DFT results

MgCs$_2$H$_4$ (I4/mmm, tetragonal) by SevenNet-l3i5+D3(BJ) (machine-learned potential) → volume 19.0 Å³ per atom [observed: MgCs2H4 (Pnma): volume = 23.59 Å³/atom (diffraction)]
CdZnMg$_4$Se$_6$ (C2/m, monoclinic) by MACE-MPA-0 (machine-learned potential) (remark: without LO-TO splitting) → highest zone-center phonon frequency 313 cm⁻¹
Sc$_2$S$_3$ (scandium(III) sulfide) (C2/m, monoclinic), uniaxial [010] strain of -1.5% by GGA-PBEsol → volume 20.5 Å³ per atom
Ti2CSb (R-3m) by LAK → volume 15.6 Å³ per atom
Zn$_3$GaHf$_2$ (R$\bar{3}$m, rhombohedral) by GGA-PBEsol → resistivity times mean free path, ρλ (in the basal plane) 12.37 10⁻¹⁶ Ω m², resistivity times mean free path, ρλ (along c) 12.10 10⁻¹⁶ Ω m², Poisson's ratio (Hill average) 0.248, longitudinal speed of sound in a polycrystal 4.612 km/s, transverse speed of sound in a polycrystal 2.668 km/s, elastic Debye temperature 351.0 K
In$_6$Zr (Fm$\bar{3}$m, cubic) by GGA-PBEsol → lowest optical phonon at the zone centre (negative if imaginary) 15.53 cm⁻¹, electron-phonon coupling constant λ 0.979, electrons' mean free path at 300 K 4.137 nm
ZnCdMg$_2$Se$_4$ (Cm, monoclinic), -0.8% equibiaxial strain in (001) by GLLB-SC → calculated band gap 2.97 eV
Ti$_2$S (P6$_3$/mmc, hexagonal), keeping the Hf$_2$S lattice by r²SCAN → density of states within about 0.2 eV of the Fermi level 0.929 states/eV per atom
ScGaAl2N4 (Cmmm), +1.5% uniaxial strain along [100] by TM → energy relative to the unstrained cell 2.430 meV/atom, uniaxial stress, positive in tension 5.622 GPa
AgK$_2$SbO$_4$ (I$\bar{4}$, tetragonal), +2% equibiaxial strain in (001), other strain components zero by GGA-PBEsol → calculated smallest direct gap 0.719 eV
PtB (platinum monoboride) (P6$_3$/mmc, hexagonal) by PBEsol+SOC → density of states within about 0.2 eV of the Fermi level 0.469 states/eV per atom, mean Fermi velocity 4.850 10⁵ m/s
Bi$_2$Zr$_2$ZnMg (Imma, orthorhombic) by optB86b-vdW (remark: doubtful: it includes the strain energy of another functional's geometry) → formation energy -0.33 eV per atom